{"compound": "Al₂CuRu(110) surface", "space_group": "P4/mmm", "system": "4.3 Å thick film", "method": "BLYP", "calculated E_gap [eV]": 0.00}
{"compound": "rhombohedral NbLiO₃(11-20) surface", "space_group": "R3c", "system": "10.4 Å thick film", "experimental value": "bulk NbLiO3 (R3c): optical gap 3.8 eV (single crystal, onset of fundamental absorption, approximate)", "method": "HSE06@PBE", "calculated E_gap [eV]": 5.04}
{"compound": "ordered In₀.₅Ga₀.₅P(11-20) surface", "space_group": "P3m1", "system": "8.0 Å thick film", "experimental value": "bulk In0.5Ga0.5P (alloy, F-43m): band gap 1.98 eV", "method": "r2SCAN", "calculated E_gap [eV]": 1.96}
{"compound": "CuScS₂", "space_group": "P3m1", "experimental value": "band gap 2.05 eV (powder, diffuse reflection spectroscopy)", "method": "HSE06", "calculated E_gap [eV]": 1.95}
{"compound": "MgSe", "system": "thin (11-20)-oriented layer, approx. thickness 8 Å, S instead of the outermost Se", "method": "HSE06", "calculated E_gap [eV]": 4.07}
{"compound": "BiCsF₆(11-20) surface", "space_group": "R-3", "system": "4.1 Å thick film", "method": "HSE06@PBE", "calculated E_gap [eV]": 5.32}
{"compound": "TaSeS", "space_group": "P3m1", "experimental value": "TaSeS (phase not stated): band gap 0 eV (a metal, no gap)", "method": "LDA", "calculated E_gap [eV]": 0.00}
{"compound": "In₄Sb₂AsP", "space_group": "P-42m", "method": "HSE06", "calculated E_gap [eV]": 0.00}
{"compound": "Rb₃Cs₃Cl₃IBr₂", "space_group": "Cmm2", "method": "HSE06", "calculated E_gap [eV]": 5.41}
{"compound": "Mo", "system": "thin (110)-oriented layer, approx. thickness 9 Å, Ag instead of the outermost Mo", "method": "LDA", "calculated E_gap [eV]": 0.00}
{"compound": "BiSbSeTe₂", "space_group": "Cm", "method": "PBE0", "calculated E_gap [eV]": 0.85}
{"compound": "Ga₂AlInP₄", "space_group": "Cm", "method": "HSE06@PBE", "calculated E_gap [eV]": 1.96}
{"compound": "Pt(111) surface", "system": "4.6 Å thick film", "experimental value": "bulk Pt (Fm-3m): band gap 0 eV (a metal, no gap)", "method": "PW91", "calculated E_gap [eV]": 0.00}
{"compound": "YB12", "space_group": "Fm-3m", "experimental value": "band gap 0 eV (a metal, no gap)", "method": "r2SCAN", "calculated E_gap [eV]": 0.00}
{"compound": "tetragonal VLaO₄(110) surface", "system": "7.9 Å thick film", "experimental value": "bulk VLaO4 (monoclinic monazite, P21/c): band gap 3.4 eV (powder, 300 K, diffuse reflectance)", "method": "HSE06", "calculated E_gap [eV]": 4.42}
{"compound": "ordered Sc₀.₇₅In₀.₂₅N", "space_group": "Pmmm", "method": "B3LYP", "calculated E_gap [eV]": 2.13}
{"compound": "In2GaSeS3", "space_group": "P3m1", "system": "sheet, 1 layer", "method": "rev-vdW-DF2", "calculated E_gap [eV]": 0.00}
{"compound": "4H-SiC", "space_group": "P63mc", "system": "(10-10) surface, 10.7 Å film, hydrogen-capped", "experimental value": "bulk SiC (4H, P63mc): band gap 3.23 eV (300 K)", "method": "PBE+D3(BJ)", "calculated E_gap [eV]": 2.58}
{"compound": "InGaAlAs3", "space_group": "P3m1", "system": "(11-20) surface, 6.2 Å film", "method": "HSE06@PBE", "calculated E_gap [eV]": 0.90}
{"compound": "zinc-blende SiGe", "space_group": "F-43m", "system": "(110) surface, 9.8 Å film, hydrogen-capped", "experimental value": "Si0.5Ge0.5 (alloy, amorphous): optical gap 1.45 eV (film, hydrogenated a-Si,Ge:H, about 50 at.% Ge, glow discharge, Tauc plot)", "method": "HSE06@PBE", "calculated E_gap [eV]": 1.67}
{"compound": "ordered PtGe₀.₅Si₀.₅(100) surface", "space_group": "Pmn2₁", "system": "7.3 Å thick film", "method": "rev-vdW-DF2", "calculated E_gap [eV]": 0.00}
{"compound": "marcasite-type OsP2", "space_group": "Pnnm", "system": "(010) surface, 11.8 Å film", "experimental value": "bulk OsP2 (Pnnm): band gap 1.13 eV (powder, 298 K, diffuse reflectance)", "method": "r2SCAN", "calculated E_gap [eV]": 0.75}
{"compound": "rock salt LaTe(110) surface", "system": "13.6 Å thick film", "experimental value": "bulk LaTe (NaCl type, Fm-3m): band gap 0 eV (a metal, no gap)", "method": "LDA", "calculated E_gap [eV]": 0.00}
{"compound": "CdGeN₂", "system": "thin (11-20)-oriented layer, thickness: approx. 8 Å, indexing: ordered cell, substitution: Hg for outermost Cd", "method": "HSEsol", "calculated E_gap [eV]": 0.92}